DFT-HSE06 predicts that CsInF3 (space group Fm-3m) has a calculated minimum direct band gap of 4.39 eV.
DFT-HSE06 gives AgAl3Te5 (space group Cm) a calculated minimum direct band gap of 1.41 eV, a density ρ of 4.76 g/cm^3 and a decomposition energy ΔEd (compound minus competing phases) of 45 meV per atom.
DFT-r2SCAN predicts that LiCuMnS2 (space group P4_222) has a calculated minimum direct band gap of 2.11 eV.
r²SCAN+U predicts that Cr2V2O7 (space group P-1) has a calculated minimum direct band gap of 0.70 eV.
DFT-r2SCAN gives NiMn2Cr2O8 (space group C2/m) a calculated minimum direct band gap of 0.78 eV.
DFT-HSE06 predicts that β-HfNBr (space group R-3m) has a calculated minimum direct band gap of 3.47 eV.
DFT-r2SCAN gives LiO3 (space group Cm) a calculated minimum direct band gap of 0.69 eV.
DFT-HSE06 predicts that KNaLu2Te4 (space group R-3m) has a calculated minimum direct band gap of 3.17 eV.
DFT-HSE06 predicts that LaAgOS (space group P4/nmm) has a calculated minimum direct band gap of 2.38 eV.
DFT-HSE06 gives LiBO2 (space group P21/c) a calculated minimum direct band gap of 7.74 eV. When it is measured, the optical gap is 7.56 eV (vacuum-UV transmission cutoff).
DFT-HSE06 gives CaY2O4 (space group Fd-3m) a calculated minimum direct band gap of 5.93 eV, a density ρ of 4.25 g/cm^3 and a decomposition energy ΔEd (compound minus competing phases) of 43 meV per atom.
DFT-HSE06 predicts that KBaTaS4 (space group I-4) has a calculated minimum direct band gap of 3.13 eV.
r²SCAN+U+rVV10 gives FeO(OH) (space group Cmc2_1) a calculated minimum direct band gap of 2.35 eV.
DFT-r2SCAN predicts that Sb3O4Cl (space group P2/c) has a calculated minimum direct band gap of 3.44 eV.
DFT-HSE06 gives RbReO4 (space group I41/a) a calculated minimum direct band gap of 5.82 eV.
DFT-PBE gives IrSnBi3Br2 (space group Cm) a calculated minimum direct band gap of 0.86 eV.
r²SCAN+rVV10 gives K2ZnP2O7 (space group P42/mnm) a calculated minimum direct band gap of 5.00 eV.
DFT-HSE06 gives SrCuScS3 (space group Cmcm) a calculated minimum direct band gap of 2.12 eV.
DFT-HSE06 gives Li3TaS4 (space group I-42m) a calculated minimum direct band gap of 4.02 eV, a density ρ of 3.15 g/cm^3 and a decomposition energy ΔEd (compound minus competing phases) of 20 meV per atom.
DFT-PBE predicts that Cs3Rb2Au5 (space group C2/m) has a calculated minimum direct band gap of 2.82 eV.
DFT-HSE06 gives MgTiN2 (space group R-3m) a calculated minimum direct band gap of 2.59 eV, a density ρ of 4.30 g/cm^3 and a decomposition energy ΔEd (compound minus competing phases) of -122 meV per atom.
r²SCAN+U gives NiNbCl6 (space group P312) a calculated minimum direct band gap of 0.56 eV.
DFT-HSE06 predicts that BaNbO2N (space group P4mm) has a calculated minimum direct band gap of 2.80 eV.
r²SCAN+rVV10 predicts that CrOsBr8 (space group C2) has a calculated minimum direct band gap of 0.43 eV.